- BiSeO (I4/mmm), under 6 GPa pressure: SCAN calculated band gap 0.5 eV
- Ag2Se (P212121): PBEsol volume per atom 19 Å³/atom [observed: volume = 19.86 Å³/atom (290 K, diffraction)]
- Ca2PdZn2 (Immm): PET-OMat-S (machine-learned potential) Voigt–Reuss–Hill shear modulus 19.70 GPa, VRH-averaged elastic modulus E 52.09 GPa, Poisson's ratio (Voigt–Reuss–Hill average) 0.322, polycrystalline longitudinal sound velocity 4.006 km s⁻¹, aggregate shear-wave velocity V_S 2.053 km s⁻¹, Debye temperature (elastic) 242.3 K
- KPS2 (P-3m1): revPBE0 calculated minimum vertical band gap 2.657 eV, optical transition energy (median) 4.691 eV
- FeCoSnSi3 (C2): r2SCAN calculated band gap 0.0 eV
- RuCo2Ni2 (R-3m), +0.8% biaxial strain parallel to (0001): PBEsol softest optical mode frequency at q = 0 (negative if unstable) 88.12 1/cm
- KZrAsO5 (C2/c): DD-RSH-CAM calculated band gap 7.0 eV
- Cs3Au2I (Immm): PBEsol total (electronic + ionic) dielectric constant 7